First-principles data

DFT (LDA) gives ScGaAlN3 in Imm2 a calculated direct gap Eg,dir of 2.061 eV.
DFT-PBE predicts that LiSbO2 in C2/c has an average electron effective mass of 0.59 m_e.
HSEsol gives SnSi2O6 in C222, No. 21 a calculated energy band gap of 5.07 eV.
DFT-PBEsol predicts that PtGe in P63/mmc has a density of states within about 0.2 eV of the Fermi energy of 0.437 states/eV per atom, a Fermi-surface average of vF of 7.840 10⁵ m/s and a ΔE relative to Pnma of 48.77 meV atom⁻¹.
PBE+D3 predicts that a sheet of SnS2 has an E_vac − E_CBM of 5.21 eV.
PW91 predicts that a two-dimensional structure of vanadium diselenide (keeping the TaSe2 lattice) (remark: doubtful) has a density of states within about 0.2 eV of the Fermi energy of 0.475 states/eV per atom and a degree of spin polarisation around EF of 69.46 %.
DFT-PBE predicts that Se in Pm-3m has a density of states within about 0.2 eV of the Fermi energy of 0.502 states/eV per atom and a Fermi-surface average of vF of 15.95 10⁵ m/s.
DFT-PBE gives a two-dimensional structure of ZrSnS4 (uniaxial strain εyy = +2%, y in-plane and ⊥ shortest lattice vector) a unit cell dimension a of 3.666 Å, a unit-cell parameter b of 6.606 Å, a mean NN distance of 2.569 Å, a height difference Δz between the highest and lowest atoms of 2.901 Å, a shortest S nearest-neighbour distance of 2.565 Å and a distance from sulfur to the furthest atom in its first coordination sphere of 2.673 Å.
optB88-vdW predicts that Heusler MgNi2In in Fm-3m, No. 225 ((001) biaxial strain, ε = +0.75%) has a density of states at the Fermi energy of 0.590 states/eV per atom, a Fermi-surface average of vF of 5.959 10⁵ m/s, an E_strain of 0.535 meV atom⁻¹ and a mean in-plane stress (negative in compression) of 0.840 GPa.
DFT-PBEsol predicts that SnPbO3 in Amm2, No. 38 has a cell volume per atom of 13.8 Å^3/atom. When SnPbO3 (Fd-3m) is measured, the volume is 15.39 Å³/atom (diffraction).
GFN1-xTB (tight binding) predicts that a two-dimensional structure of WMoSe4 has an average in-plane Young's modulus of the sheet of 90.14 N/m.
DFT-PBEsol gives Fe3In in Pm-3m, No. 221 a net magnetic moment μ of 1.75 μ_B/atom.
DFT-PBEsol predicts that Ba3SeTe2 in P-6m2, No. 187 has an E_form of -1.81 eV/atom.
DFT-PBE predicts that Cs2PbF6 in Fm-3m, No. 225 (at 2 gigapascals) has an average electron effective mass of 1.07 m_e.
DFT-PBEsol predicts that RuSi2 in Fm-3m, No. 225 (remark: doubtful) has a Fermi-surface average of vF of 5.618 10⁵ m/s.
PW91 predicts that La2PtSiO6 in R-3, No. 148 has a density of states within about 0.2 eV of the Fermi energy of 0.770 states/eV per atom.